DFT results

| Crystal | Symmetry | System | Method | Remark | Result | measured |
|---|---|---|---|---|---|---|
| SSeZr | P2/m, monoclinic | neutral V_Zr (next to 2 S and 4 Se), simulation box of 24 atoms | DSH | - | calculated widest gap near the Fermi level 1.268 eV; calculated gap between filled and empty levels 1.268 eV | undoped SSeZr (alloy, P-3m1): band gap 1.32 eV (optical absorption) |
| IrRhTi4 | P4/mmm, tetragonal | - | v2-sregTM | - | density of states within about 0.4 eV of the Fermi level 0.564 states/eV per atom | - |
| F6KLiRh | P312, trigonal | - | SevenNet-0 (machine-learned potential) | - | volume 15.8 Å³/atom | - |
| rutile GeO2 | P42/mnm | Se substituting for Ge, 1 in 16 | LDA | - | substitution energy 4.81 eV | - |
| AlBr6In | C2, monoclinic | - | HSE06+D3 | - | density 4.222 g/cm³; mean distance to the nearest neighbour 2.528 Å; mean distance from In to its 6 nearest neighbours 2.680 Å; mean distance from Al to its 6 nearest neighbours 2.508 Å | - |
| AgAl6NiTi4 | Imm2, orthorhombic | neutral Ni_Al (site 4 of 6), 24 atoms per supercell, pure elements as reference | LDA | doubtful: it includes the strain energy of another functional's geometry | formation energy 0.45 eV | - |
| BrCoO2Sr | Cmcm, orthorhombic | Te_Br, 1-in-6 replacement | HSE03 | - | net spin moment of the cell 11 μB; largest spin moment on one atom 1.927 μB | - |
| GeMnSc | P31m, trigonal | neutral V_Sc, simulation box of 27 atoms | HSE12s | - | density of states within about 0.4 eV of the Fermi level 0.402 states/eV per atom; spin polarisation near the Fermi level -61.58 %; net spin moment of the cell 37.94 μB; largest spin moment on one atom 4.415 μB | - |
| Fe3NiN | Pm-3m | Pd substituting for Ni, 1 in 8 | PBEsol | - | density of states within about 0.4 eV of the Fermi level 1.143 states/eV per atom; spin polarisation near the Fermi level -37.45 %; net spin moment of the cell 53.73 μB; largest spin moment on one atom 2.020 μB | - |
| InMg5 | Amm2, orthorhombic | - | AM05 | - | density of states within about 0.4 eV of the Fermi level 0.402 states/eV per atom | - |
| Ba3Ge4In2 | C2/m, monoclinic | As_Ge (next to 3 In), 1-in-12 replacement | PBEsol | - | density of states within about 0.4 eV of the Fermi level 0.301 states/eV per atom | - |
| Cu2NiSn4 | C2/m, monoclinic | (001)-oriented surface, 15.4 Å thick layer | PBEsol | - | density of states within about 0.2 eV of the Fermi level 0.404 states/eV per atom | - |
| AgInSe3Zn | Cm, monoclinic | - | r2SCAN+D3(BJ)-ATM | doubtful: it includes the strain energy of another functional's geometry | formation energy -0.60 eV/atom | - |
| Ca2O4Pt | Pbam, orthorhombic | - | HSE06 | - | volume 12.5 Å³/atom | - |
| TiRh3 | Pm-3m | - | mTASK | - | density of states within about 0.4 eV of the Fermi level 0.760 states/eV per atom | - |
| Ge4SeTe3 | Pm, monoclinic | - | HLE16 | doubtful | onset of strong absorption (10 per μm) 0.852 eV | - |